rhombohedral Ca2Pt3Zn in R-3m, No. 166 | mBEEF | formation energy -0.97 eV per atom
rhombohedral ScC3O6H3 in R3m, No. 160, on the lattice of YC3O6H3 | DD-RSH-CAM | computed band gap 7.43 eV
trigonal Sn3S2Se4 in P3m1, No. 156, +1% uniaxial strain along [0001] | r²SCAN+D3(BJ) | lattice constant a 3.768 Å | c lattice constant 18.59 Å | volumetric mass density 5.349 g/cm3 | average nearest-neighbor distance ⟨d_NN⟩ 2.655 Å | shortest Sn nearest-neighbour distance 2.607 Å | longest Sn–X distance (X = first-shell neighbor) 2.698 Å
hexagonal tungsten monophosphide (WP) in P-6m2, No. 187 | PBEsol | phonon contribution to the basal-plane electrical resistivity at 300 K 11.86 μΩ·cm | phonon resistivity ρ_ph parallel to c at T = 300 K 7.080 μΩ·cm | electron-phonon coupling constant λ 0.300 | conduction-electron mean free path at 300 K 10.93 nm [experimental value: WP (Pnma): electron–phonon coupling constant = 0.453 (single crystal, by McMillan's formula, McMillan formula); WP (orthorhombic MnP-type (B31), Pnma): resistivity = 40 μΩ cm (single crystal, 295 K, four-probe resistivity)]
tetragonal In6AlAs7 in I-4m2, No. 119 | r2SCAN | formation energy -0.42 eV per atom
Ni2AgIn in P4/mmm | SevenNet-l3i5 (machine-learned potential) | lowest zone-center optical phonon frequency (negative if imaginary) 106.7 cm^-1
orthorhombic K3NbO4 in Imm2, No. 44, on the lattice of Tl3NbO4 | r2SCAN | average nearest-neighbor distance ⟨d_NN⟩ 2.090 Å | average first-shell bond length around the K site 2.651 Å
tetragonal Rb2Mg2AsSb in P4mm, No. 99 | PBEsol on HSE06 bands + SOC | electron mobility averaged over all directions at 300 K 343.1 cm² V⁻¹ s⁻¹ | 300 K electron mobility parallel to the basal plane 363.3 cm² V⁻¹ s⁻¹ | electron mobility along the c axis at 300 K 302.7 cm² V⁻¹ s⁻¹ | μ_h (300 K, directional average) 39.22 cm² V⁻¹ s⁻¹ | mobility of holes parallel to the basal plane at T = 300 K 55.22 cm² V⁻¹ s⁻¹ | hole drift mobility μ_p (∥ c, T = 300 K) 7.215 cm² V⁻¹ s⁻¹
tetragonal Sc4RhIn in P4/mmm, No. 123 | r2SCAN | mean density of states in a window of roughly ±0.2 eV centred on E_F 0.481 states/eV per atom | spin polarization around the Fermi energy 5.07 % | max. atomic spin moment m_s 0.566 μB
HfZr2B6 in P6/mmm | HSE12 | computed band gap 0.00 eV
RbKH2 in R3m | vdW-DF (remark: without LO-TO splitting) | top zone-centre optical mode 770 cm^-1
MgZnPb2Br8 in C2/m, -1.5% uniaxial strain along [010] | B1WC | computed band gap 3.49 eV
monoclinic SrP4 in P2_1/c, No. 14 | PET-OMAD-S (machine-learned potential) | Hill-averaged shear modulus G_H 17.78 GPa | modulus of elasticity (Hill average) 46.89 GPa | ν (Hill average) 0.319 | longitudinal wave velocity of the polycrystalline aggregate 4.829 km/s | transverse acoustic velocity v_T in polycrystalline form 2.490 km/s | elastic-constant Debye temperature T_D 285.8 K
RuZn2Ge in P63/mmc | OFR2 | formation energy -0.10 eV per atom
orthorhombic HfNb3N4 in Pmm2, No. 25 | MACE-MPA-0 (machine-learned potential) | Hill-averaged shear modulus G_H 172.6 GPa | modulus of elasticity (Hill average) 442.6 GPa | ν (Hill average) 0.282 | longitudinal wave velocity of the polycrystalline aggregate 7.663 km/s | transverse acoustic velocity v_T in polycrystalline form 4.220 km/s | elastic-constant Debye temperature T_D 629.8 K
tetragonal zinc monoselenide (ZnSe) in P4_2/mnm, No. 136 | PBEsol | cell volume per atom 23.5 Å³ per atom [experimental value: ZnSe (F-43m): volume = 22.76 Å³/atom (diffraction)]